[PBEsol] In₇AlP₈ (space group P4̄2m, No. 111): directional harmonic mean hole mass ⟨1/m_h*⟩⁻¹ = 0.152 m_e
[PBE+D3(BJ)] In₂AlGaSSe₃ (space group P3m1, No. 156), +0.8% [11̄00] uniaxial strain: atomic volume = 26.1 Å3/atom
[LDA] Cd4SeTe3 (space group P4/mmm): DOS near E_F (about ±0.2 eV) = 0.395 states/eV per atom
[RPBE] CdCu3O4, sheet: DOS near E_F (about ±0.2 eV) = 0.335 states/eV per atom
[LCBOP (force field)] diamond (C), +3.6% (001) biaxial strain, out-of-plane dimension fixed (remark: without LO-TO splitting): highest phonon wavenumber at q = 0 (without LO–TO splitting) = 1130 cm-1 [observed: unstrained C (diamond, Fd-3m): highest zone-centre phonon = 1332 cm⁻¹ (single crystal, Raman)]
[HSE06] MnMoN₂ (space group P6₃/mmc, No. 194): calculated E_gap = 0.00 eV
[PBE] Mn7Zn5B3 (space group Pmma): total magnetic moment per atom = 1.00 μB per atom
[EAM (force field)] Fe3Co3PtNi5 (space group Pm), +2.4% uniaxial strain along [001]: atomic volume = 11.3 Å3/atom
[PBEsol] SrZn₅ (space group P6/mmm, No. 191): atomic volume = 17.7 Å3/atom [observed: SrZn5 (Pnma): volume = 19.59 Å³/atom (diffraction)]
[PBE+D3] In₂NAs (space group P3m1, No. 156), +1% equibiaxial strain in (0001): atomic volume = 22.3 Å3/atom
[WC] BiSbTe₃, sheet (remark: doubtful): VBM depth below vacuum = 5.27 eV
[LDA] ZrSi (space group Cmmm, No. 65): atomic volume = 17.2 Å3/atom [observed: ZrSi (Cmcm): volume = 17.49 Å³/atom (diffraction)]